First-principles data

Pd7Cd in Fm-3m
functional: DFT (PBEsol)
average volume per atom: 15.0 A^3/atom

monoclinic Ti2Ni2SiGe in P2_1/m, at 12 GPa
functional: DFT (PBEsol)
average volume per atom: 12.4 A^3/atom

rock-salt lead monosulfide, -0.5% biaxial strain in the (110) plane
functional: r2SCAN meta-GGA
remark: without LO-TO splitting
maximum zone-center phonon frequency (no LO-TO splitting): 59 cm^-1
expt.: unstrained PbS (Fm-3m): highest zone-centre phonon = 65 cm⁻¹ (at 300 K)

trigonal Hg4Zn2Se5Te in P3m1
functional: r2SCAN meta-GGA
heat of formation: -0.37 eV atom⁻¹

monoclinic MoVPt2Se8 (molybdenum vanadium platinum selenide) in P2/m
functional: HSE06 hybrid DFT
calculated energy gap: 0.00 eV

tetragonal intermetallic Co2Pt2Cu3 in I4mm
functional: DFT (PBEsol)
heat of formation: 0.01 eV atom⁻¹

cubic Laves phase PuPt2
functional: r2SCAN meta-GGA
average volume per atom: 19.0 A^3/atom
expt.: volume = 18.53 Å³/atom (diffraction)

monoclinic Hf2Sn3Te10 (hafnium tin telluride) in C2/m
functional: MS-PBEl
DOS within ~0.4 eV of E_F: 0.442 states/eV per atom

Ti4GeC2P in P-6m2, +1% uniaxial strain along [11-20]
functional: r2SCAN meta-GGA
average transverse strain: -0.224 %

hexagonal intermetallic YPd2Al in P6_3/mmc
functional: r²SCAN+SOC
heat of formation: -0.97 eV atom⁻¹

monoclinic In4CuO7 (indium copper oxide) in C2/m
functional: DFT-LDA
DOS within ~0.4 eV of E_F: 0.096 states/eV per atom

monoclinic Cd5ZnS2Te4 in Cm
functional: PET-OMat-S (machine-learned potential)
heat of formation: -0.51 eV atom⁻¹